DFT results

## In (space group P63/mmc)
GGA-PBEsol results
remark: without LO-TO splitting
highest Γ-point phonon frequency: 110 cm-1

## Ta2ZrC2Si (space group P-3m1)
MACE-MPA-0 (machine-learned potential) results
single-crystal elastic constant C44: 59.82 GPa
Poisson's ratio ν_H in the Hill approximation: 0.329
longitudinal sound velocity v_l (polycrystalline): 5.461 km s⁻¹
transverse elastic wave velocity in the polycrystal: 2.754 km s⁻¹
Θ_D (elastic): 383.0 K

## In2ScYN4 (space group R-3m), -3% [11-20] uniaxial strain
AM05 results
calculated E_gap: 1.58 eV

## Ti2AlCuO6 (space group R3)
MACE-MPA-0 (machine-learned potential) results
mean atomic volume: 10.1 Å³ per atom

## GeSiN2O (space group P21)
GGA-PBE results
remark: without LO-TO splitting
highest Γ-point phonon frequency: 966 cm-1

## Tl2Ga2SSe3 (space group P3m1), at 1.5 GPa
GW (G0W0 from PBE) results
remark: doubtful: the gap is so narrow that the bands may be crossed or inverted
calculated minimum vertical band gap: 0.176 eV

## Zn5HgS4Se2 (space group Cm), ε_biax = +0.5% in the (001) plane
Stillinger-Weber (force field) results
energy relative to the unstrained structure: 0.440 meV atom⁻¹
average of the two in-plane principal stresses (tension taken as positive): 0.646 GPa

## MoW3 (space group Ama2)
PET-MAD-S 1.6 (machine-learned potential) results
mean atomic volume: 16.1 Å³ per atom

## AlCuTe2 (space group R-3m)
SevenNet-l3i5 (machine-learned potential) results
remark: without LO-TO splitting
highest Γ-point phonon frequency: 238 cm-1

## Co6TiGe6 (space group P6/mmm), ε_biax = -1.2% in the (11-20) plane
GGA-PBEsol results
calculated E_gap: 0.00 eV

## SnMg2GeO6 (space group R3), -0.8% [1-100] uniaxial strain
GGA-PBEsol results
strain averaged over the two transverse directions: 0.231 %

## CrAuS2 (space group P-3m1), using the AuCrSe2 cell parameters
r²SCAN results
D(E) averaged from about 0.2 eV below to about 0.2 eV above E_F: 0.164 states/eV per atom
mean Fermi velocity ⟨v_F⟩: 3.292 10⁵ m/s
spin polarisation near the Fermi level: 58.01 %
maximum local spin moment: 3.300 Bohr magnetons

## MoW3O12 (space group I4mm), ε_biax = -0.75% in the (100) plane
GGA-PBEsol results
energy relative to the unstrained structure: 2.602 meV atom⁻¹
average of the two in-plane principal stresses (tension taken as positive): -3.644 GPa

## NbHf5N6 (space group C2/m), +1% [100] uniaxial strain
MACE-MPA-0 (machine-learned potential) results
mean atomic volume: 11.6 Å³ per atom

## Hf4WC5 (space group R-3m), +0.8% uniaxial strain along [0001]
GGA-PBEsol results
strain averaged over the two transverse directions: -0.187 %

## Mo3W (space group R-3m), -1.2% [1-100] uniaxial strain
GGA-PBE results
D(E) averaged from about 0.2 eV below to about 0.2 eV above E_F: 0.583 states/eV per atom
mean Fermi velocity ⟨v_F⟩: 7.388 10⁵ m/s
energy relative to the unstrained structure: 2.391 meV atom⁻¹
applied uniaxial stress (σ > 0 for tension): -3.862 GPa

## argutite (GeO2), -3% [001] uniaxial strain
revPBE results
calculated minimum vertical band gap: 1.770 eV
measured: unstrained GeO2 (rutile, P42/mnm): band gap 4.6 eV (single crystal, spectroscopic ellipsometry)

## Si2GeN4 (space group P21/m), -2% uniaxial strain along [010]
GFN1-xTB (tight binding) results
electron band mass: 0.94 m₀

## NbSiC2 (space group R3m)
GGA-PBEsol results
density ρ: 4.957 g cm⁻³
mean NN distance: 1.954 Å
lattice parameter along the a axis: 3.185 Å
lattice parameter c: 16.58 Å
mean distance d_avg of the 4 nearest atoms from the Nb site: 2.073 Å

## Co2Y2O3S3 (space group P-4m2)
GGA-PBEsol results
net magnetization: 0.14 μB/atom

## LiSbTi2S6 (space group R3), +1.5% uniaxial strain along [0001]
GGA-PBE results
remark: doubtful
directionally averaged hole effective mass (harmonic mean): 2.279 m₀

## Ti (space group Fm-3m), +1.5% biaxial strain in the (110) plane
optB88-vdW results
D(E) averaged from about 0.2 eV below to about 0.2 eV above E_F: 1.739 states/eV per atom
mean Fermi velocity ⟨v_F⟩: 3.415 10⁵ m/s
average of the two in-plane principal stresses (tension taken as positive): 2.527 GPa

## Sn3HfSe8 (space group P-3m1), ε_biax = -1.2% in the (0001) plane
PBE+D3(BJ) results
energy relative to the unstrained structure: 2.622 meV atom⁻¹
average of the two in-plane principal stresses (tension taken as positive): -1.400 GPa

## Sb2Se2Te (space group R3m), ε_biax = -1% in the (0001) plane
PBE+D3(BJ) results
lowest zone-center optical phonon frequency (negative if imaginary): 51.33 cm-1